Calculated properties

PBEsol gives NbSiC2 [No. 160] a V/N of 12.1 A^3/atom.

r2SCAN gives rock-salt RbH a V/N of 27.1 A^3/atom. In the lab, RbH (Fm-3m) shows a volume of 27.35 Å³/atom (298 K, diffraction).

PET-OMat-S (machine-learned potential) gives Sb4SeTe5 [No. 8] a V/N of 34.4 A^3/atom.

PET-OMat-S (machine-learned potential) predicts that HfZr2CN2 [No. 42] has a V/N of 12.3 A^3/atom.

MACE-MPA-0+D3(BJ) (machine-learned potential) predicts that M'-YTaO4 has a V/N of 12.4 A^3/atom. Measurements on YTaO4 (P2/c) find a volume of 12.21 Å³/atom (diffraction).

MACE-MPA-0+D3(BJ) (machine-learned potential) gives InAl2GaO6 [No. 146] a V/N of 9.9 A^3/atom.

PBE gives Sr2CaMgC4O12 [No. 6] a V/N of 12.1 A^3/atom.

MACE-MPA-0 (machine-learned potential) gives Mg6S2Se3Te [Pm] a V/N of 27.0 A^3/atom.

MACE-MPA-0 (machine-learned potential) predicts that CoFe [R-3m] has a V/N of 11.6 A^3/atom. In the lab, CoFe (Pm-3m) shows a volume of 11.66 Å³/atom (diffraction).

PET-OMAD-S (machine-learned potential) predicts that Zn4SO3 [No. 221] has a V/N of 11.3 A^3/atom.

EAM (force field) predicts that Mg3Cu5 [No. 38] has a V/N of 15.8 A^3/atom.

PBE gives BaSrTi2O6 [No. 160] a V/N of 12.9 A^3/atom.

PBEsol gives C49 ZrSi2 a V/N of 16.3 A^3/atom. As measured, it has a volume of 16.79 Å³/atom (diffraction).

PET-MAD-S 1.6 (machine-learned potential) gives tiemannite (HgSe) a V/N of 29.8 A^3/atom. Measurements on it find a volume of 28.15 Å³/atom (diffraction).

PBEsol gives PTaC2 [No. 160] a V/N of 11.5 A^3/atom.

MACE-MPA-0 (machine-learned potential) gives Hf2S [No. 194] a V/N of 19.6 A^3/atom.